Simulation summary

When Ta (Im-3m) is measured, the volume is 18.01 Å³/atom (diffraction). We ran PET-OMat-S (machine-learned potential) on bcc tantalum and found that its cell volume per atom is 18 Å³ per atom.
We ran HSEsol+SOC on orthorhombic GaZn₂AgBa (space group Imm2) and found that its cell volume per atom is 22 Å³ per atom.
In experiments on GeO2 (P42/mnm), the volume is 9.26 Å³/atom (diffraction). When orthorhombic germanium dioxide (space group Pnma) is calculated with PET-OMat-S (machine-learned potential), the cell volume per atom is 13 Å³ per atom.
Experimentally, Cs2AgBiCl6 (Fm-3m) has a volume of 31.43 Å³/atom (293 K, diffraction). When cesium silver bismuth chloride double perovskite (space group Fm3̄m) is calculated with HSE06, the cell volume per atom is 32 Å³ per atom.
In experiments on unstrained CdCN2 (R-3m), the volume is 13.10 Å³/atom (diffraction). We ran rev-vdW-DF2 on rhombohedral cadmium cyanamide (space group R3̄m) (-0.5% biaxial strain in the (0001) plane) and found that its cell volume per atom is 13 Å³ per atom.
We ran optB88-vdW on orthorhombic Al₄GaSbAs₄ (space group Imm2) (at 6 GPa) and found that its cell volume per atom is 23 Å³ per atom.
When Cu3Au-type Ag₃Au is calculated with PET-MAD-S 1.6 (machine-learned potential), the cell volume per atom is 18 Å³ per atom.
We ran SG4 on trigonal K₂FrF₃ (space group P3̄m1) (+2.4% uniaxial strain along [0001]) and found that its cell volume per atom is 22 Å³ per atom.
When cubic Al₄ZnCa (space group F4̄3m) is calculated with r2SCAN, the cell volume per atom is 19 Å³ per atom.
We ran PET-OMat-S (machine-learned potential) on γ′-tetranickel nitride (-1.6% biaxial strain in the (001) plane) and found that its cell volume per atom is 10 Å³ per atom.
When ZrHfRu2 (space group P4/mmm) is calculated with r2SCAN, the cell volume per atom is 17 Å³ per atom.
We ran r2SCAN on AgCuZnGeTe4 (space group I-4) (+0.75% biaxial strain in the (001) plane) and found that its cell volume per atom is 29 Å³ per atom.
When trigonal Hg₄Cd₂STe₅ (space group P3m1) is calculated with PET-MAD-S 1.6 (machine-learned potential), the cell volume per atom is 34 Å³ per atom.
When tetragonal RuCuSrGe₂ (space group I4̄m2) is calculated with HISS, the cell volume per atom is 19 Å³ per atom.
We ran OFR2 on cubic InPdTiMg (space group F4̄3m) and found that its cell volume per atom is 17 Å³ per atom.
We ran r2SCAN on Hf8Co2MgAg (space group I4/mmm) and found that its cell volume per atom is 20 Å³ per atom.
When cubic AlGaCuRu (space group F4̄3m) is calculated with optB88-vdW, the cell volume per atom is 14 Å³ per atom.
We ran MACE-MPA-0+D3(BJ) (machine-learned potential) on tetragonal ordered BeSe₀.₅Te₀.₅ (space group I4̄2d) (+1.5% biaxial strain in the (100) plane) and found that its cell volume per atom is 20 Å³ per atom.
We ran HSE06 on Mg2PbS3 (space group P-3m1) and found that its cell volume per atom is 20 Å³ per atom.
We ran PBEsol on tetragonal SnPt₂Rh (space group P4/mmm) (+1.2% uniaxial strain along [110]) and found that its cell volume per atom is 16 Å³ per atom.
When orthorhombic ordered In₀.₅Ga₀.₅P (space group Pmc2₁) is calculated with PET-MAD-S 1.6 (machine-learned potential), the cell volume per atom is 23 Å³ per atom.
Experimentally, ZrSrSi2O7 (P21/c) has a volume of 13.28 Å³/atom (295 K, diffraction). When monoclinic ZrSrSi₂O₇ (space group C2) is calculated with PET-OMAD-S (machine-learned potential), the cell volume per atom is 13 Å³ per atom.
In the lab, BeO (P42/mnm) shows a volume of 6.97 Å³/atom (diffraction). We ran r2SCAN on β-beryllium oxide and found that its cell volume per atom is 7 Å³ per atom.
We ran HSE06 on TiRhSn (space group P63/mmc) and found that its cell volume per atom is 17 Å³ per atom.
Experimentally, NiSi (Pnma) has a volume of 12.15 Å³/atom (diffraction). When hexagonal nickel monosilicide (space group P6₃/mmc) is calculated with MS2, the cell volume per atom is 12 Å³ per atom.
When TaHfRu6 (space group P4/mmm) is calculated with BEEF-vdW, the cell volume per atom is 15 Å³ per atom.
Measurements on TaO (Fm-3m) at ambient pressure find a volume of 10.81 Å³/atom (diffraction). We ran PBEsol on rhombohedral tantalum monoxide (space group R3̄m) (at 8 GPa) and found that its cell volume per atom is 11 Å³ per atom.
When hexagonal AlZn₂Sc₃Mg₃ (space group P6̄2m) is calculated with r2SCAN, the cell volume per atom is 20 Å³ per atom.
We ran MACE-MPA-0 (machine-learned potential) on monoclinic NbTiGe₂Si₂ (space group C2) and found that its cell volume per atom is 15 Å³ per atom.
When tetragonal Ru₅TiSi₄ (space group P4/mmm) is calculated with r2SCAN, the cell volume per atom is 13 Å³ per atom.
When BaIn2O4 (P21/c) is measured, the volume is 14.68 Å³/atom (diffraction). We ran PBEsol+D3(BJ) on BaIn2O4 (space group P6322) and found that its cell volume per atom is 19 Å³ per atom.
When monoclinic ordered Ge₀.₂Si₀.₈C (space group Cm) is calculated with PET-OMat-S (machine-learned potential), the cell volume per atom is 11 Å³ per atom.